DFT results

TiS2 (P63mc), +1.6% biaxial strain in the (0001) plane by r²SCAN+D3(BJ) -> ΔE vs. the undeformed cell 5.399 meV/atom, half-trace of the in-plane stress tensor (compression negative) 2.735 GPa
NaSnAs (P63mc) by PBEsol+D3(BJ) -> G_Hill 20.75 GPa, polycrystalline Young's modulus (Hill) 51.85 GPa, c11 76.02 GPa, c12 21.07 GPa, c13 22.79 GPa, c33 39.37 GPa
In4Al2NSbAs4 (Pm, monoclinic), +1% axial strain in the [100] direction by PBEsol (remark: without LO-TO splitting) -> maximum zone-center phonon frequency (no LO-TO splitting) 485 cm⁻¹
copper bismuth tungsten oxide (CuBiW2O8) (P1, triclinic) by HSE06 -> calculated electronic band gap 2.30 eV [measured: band gap 1.8 eV (powder, UV-visible absorption)]
cadmium zinc selenide (CdZnSe2) (Pmc21, orthorhombic) by LDA -> average volume per atom 24.9 Å3/atom
gallium indium nitride (Ga5In3N8) (P3m1, trigonal) by PET-OMAD-S (machine-learned potential) -> c44 59.31 GPa, VRH Poisson's ratio 0.297, empirical-model Hv 10.98 GPa, longitudinal sound speed in the polycrystalline material 6.241 km/s, polycrystalline transverse sound velocity 3.350 km/s, elastic-constant Debye temperature TD 474.9 K
intermetallic Zr3Cd (Pm-3m, cubic) by PBEsol -> calculated electronic band gap 0.00 eV
HfMoCN (P-6, hexagonal) by HSE06 -> calculated electronic band gap 0.00 eV